First-principles data

## AlNbO<sub>4</sub> (aluminum niobate) (#216), neutral missing Nb atom, 24 atoms per supercell
PBEsol+SOC results
net spin moment of the cell: 5 μB
largest spin moment on one atom: 0.925 μB
largest orbital moment on one atom, in size: 0.031 μB

## lutetium copper zinc arsenide LuCuZnAs<sub>2</sub> (#156), (11-20) face, d<sub>slab</sub> = 8.1 Å
r²SCAN results
electron affinity: 3.43 eV

## TaWSi (Pnma), neutral Ta-on-Si antisite, 24-atom cell
r2SCAN+SOC results
density of states within about 0.4 eV of the Fermi level: 0.513 states/eV per atom

## cubic BaZrO3 (Pm-3m), Zn substituting for Zr, 1 in 8
B1WC results
remark: doubtful: the moment doesn't fit the electron count, so bands are partly filled on this k-mesh
computed widest gap near the Fermi level: 3.773 eV
computed gap between filled and empty levels: 0.000 eV
net spin moment of the cell: 0.750 μB
largest spin moment on one atom: 0.065 μB
measured: undoped BaZrO3 (Pm-3m): band gap = 4.97 eV (powder, 295 K, diffuse reflectance)